Simulation summary

formula	space group	functional	result	experimental value
tetragonal spinel LiZnNbO4	-	r2SCAN	average LO phonon energy 73 meV	-
ZrV2O7	Pa-3	r2SCAN	pressure derivative of the highest mode frequency 9.4 cm-1/GPa; mode Grüneisen parameter γ of the highest optical phonon 0.69; K_0 77 GPa	bulk modulus = 17 GPa (high-pressure synchrotron X-ray powder diffraction)